{"compound": "intermetallic MnFe2Pt4Ni5", "space_group": "P4mm, no. 99", "system": "-1.5% strain applied along the [001] axis", "method": "GGA-PBEsol", "a [Å]": 3.775, "lattice constant c [Å]": 10.44, "ρ [g/cc]": 13.84, "mean nearest-neighbor separation [Å]": 2.527, "minimum first-shell distance around Pt [Å]": 2.605, "longest Pt bond length in the first coordination shell [Å]": 2.669}
{"compound": "LiCu2P2", "space_group": "I4/mmm", "system": "+1.2% uniaxial strain along [001]", "method": "GGA-PBE", "a [Å]": 3.879, "lattice constant c [Å]": 9.636, "ρ [g/cc]": 4.490, "mean nearest-neighbor separation [Å]": 2.395, "minimum first-shell distance around Cu [Å]": 2.350, "longest Cu bond length in the first coordination shell [Å]": 2.350, "measured": "unstrained LiCu2P2 (I4/mmm): a = 3.887, c = 9.55 Å (diffraction)"}
{"compound": "β-MnO2", "system": "+0.75% strain applied along the [110] axis", "method": "GGA-PBEsol", "a [Å]": 4.394, "lattice constant c [Å]": 2.824, "ρ [g/cc]": 5.295, "mean nearest-neighbor separation [Å]": 1.867, "minimum first-shell distance around O [Å]": 1.865, "longest O bond length in the first coordination shell [Å]": 1.892, "measured": "unstrained MnO2 (polianite, P42/mnm): density 4.9 g/cm³; unstrained MnO2 (pyrolusite, P42/mnm): a = 4.388, c = 2.865 Å (298 K, X-ray diffraction)"}
{"compound": "TaHf2S5Se", "space_group": "Cm, no. 8", "system": "+1.5% (001) biaxial strain", "method": "PBE+D3(BJ)", "a [Å]": 13.41, "cell parameter along the b axis [Å]": 3.562, "lattice constant c [Å]": 8.387, "ρ [g/cc]": 6.715, "mean nearest-neighbor separation [Å]": 2.509, "minimum first-shell distance around Ta [Å]": 2.460}
{"compound": "ZrS2", "space_group": "P42/nmc", "method": "GGA-PBEsol", "a [Å]": 4.368, "lattice constant c [Å]": 6.295, "ρ [g/cc]": 4.296, "mean nearest-neighbor separation [Å]": 2.538, "shortest interatomic distance involving Zr [Å]": 2.538, "measured": "ZrS2 (hexagonal, P-3m1): density 3.82 g/cm³ (298 K)"}
{"compound": "MgGeO2", "space_group": "Amm2, no. 38", "system": "under 15 GPa", "method": "GGA-PBEsol", "a [Å]": 2.908, "cell parameter along the b axis [Å]": 3.018, "lattice constant c [Å]": 9.303, "ρ [g/cc]": 5.244, "mean nearest-neighbor separation [Å]": 1.953, "minimum first-shell distance around Ge [Å]": 1.907}
{"compound": "WReSTe3", "space_group": "P3m1", "method": "PBE+D3(BJ)", "a [Å]": 3.352, "lattice constant c [Å]": 13.43, "ρ [g/cc]": 9.976, "mean nearest-neighbor separation [Å]": 2.618}
{"compound": "intermetallic FePtPdNi", "space_group": "Pmmm, no. 47", "system": "under 16 GPa", "method": "GGA-PBE", "a [Å]": 3.580, "cell parameter along the b axis [Å]": 3.761, "lattice constant c [Å]": 3.782, "ρ [g/cc]": 13.57, "mean nearest-neighbor separation [Å]": 2.596, "minimum first-shell distance around Ni [Å]": 2.596}